Calculated properties

| Formula | Symmetry | System | Theory | Remark | Result | lab value |
|---|---|---|---|---|---|---|
| zinc tungstate (ZnWO4) | - | (001) slab, about 8 Å thick ({101} on the underlying tetragonal axes), with S for the outermost O | HSE12 | - | ionization potential 7.52 eV | - |
| ZrTi2WC4 | C2/m | - | PET-OMat-S (machine-learned potential) | - | shear modulus (Hill average) 176.7 GPa; Young's modulus (Hill average) 432.3 GPa; Poisson's ratio (Hill average) 0.223; longitudinal speed of sound in a polycrystal 7.882 km/s; transverse speed of sound in a polycrystal 4.705 km/s; elastic Debye temperature 699.4 K | - |
| SrPtAuAl5 | Imm2 | - | PET-OMAD-S (machine-learned potential) | - | lowest optical phonon at the zone centre (negative if imaginary) 72.52 cm⁻¹ | - |
| Al6PAsSb4 | P1 | neutral P_i, 48-atom cell | N12 | - | net spin moment of the cell 1 μB; largest spin moment on one atom 0.247 μB | - |
| AlCuTi6 | P-6m2 | neutral Ti_i, 24-atom cell | rVV10 | - | density of states within about 0.4 eV of the Fermi level 1.207 states/eV per atom | - |
| WTiO4 | I41md | (110) surface, 4.7 Å film | r²SCAN | - | density of states within about 0.2 eV of the Fermi level 0.421 states/eV per atom | - |
| ordered Si0.5Ge0.25Sn0.25 | I212121 | P_Si (next to 2 Ge and 2 Si), 1 in 16 | PET-OMat-S (machine-learned potential) | - | substitution energy 0.25 eV | - |
| Na3Ba3PBi2 | P-62m | (10-10) surface, 21.7 Å film | r2SCAN-L | doubtful: it includes the strain energy of another functional's geometry | surface energy 0.59 J/m2 | - |
| AlAg | P63/m | - | EAM (force field) | - | volume 18.8 Å³/atom | AlAg (R-3m): volume 17.18 Å³/atom (diffraction) |
| HoOH | F-43m | - | r²SCAN | - | computed band gap 2.29 eV | - |
| Hf3Si3N8 | C2 | In substituting for Si (site 2 of 2), 1 in 6 | r²SCAN | - | net spin moment of the cell 0.999 μB; largest spin moment on one atom 0.185 μB | - |
| MgAg2Zn | Fm-3m | Pb substituting for Mg, 1 in 8 | r2SCAN+rVV10+SOC | - | substitution energy 1.43 eV | - |
| Al5InP6 | C222 | neutral V_Al (site 2 of 3), 24-atom cell, from the pure elements | WC | doubtful: it includes the strain energy of another functional's geometry | formation energy 4.06 eV | - |
| AgCd2GaS4 | Pmn21 | C substituting for S (site 1 of 3), 1 in 16 | GW (G₀W₀@r2SCAN) | - | computed gap between filled and empty levels 0.896 eV | - |
| CuPd2La2 | C2/m | Zn_Cu, 1 in 6 | PET-OMat-S (machine-learned potential) | - | substitution energy -0.48 eV | - |
| GaPd4La | Cmmm | In_Ga, 1 in 6 | SevenNet-0 (machine-learned potential) | - | substitution energy 0.60 eV | - |